The (010) surface plane of AsScTe (Cmcm, no. 63) was studied in PBE, where its WF equals 5.65 eV. La3Ir2In2Si2 (P-4m2) was studied in PBEsol, where its atomic volume equals 22.9 Å³/atom. Within HSE06, iodargyrite (silver monoiodide) is found to have a calculated min. direct gap of 2.53 eV. Experimentally, AgI (P63mc) has a band gap of 2.8 eV. Within r2SCAN+rVV10, the (001) surface of BaZr2TeSe3 (I4/mmm) is found to have a surface energy of 0.33 J m⁻².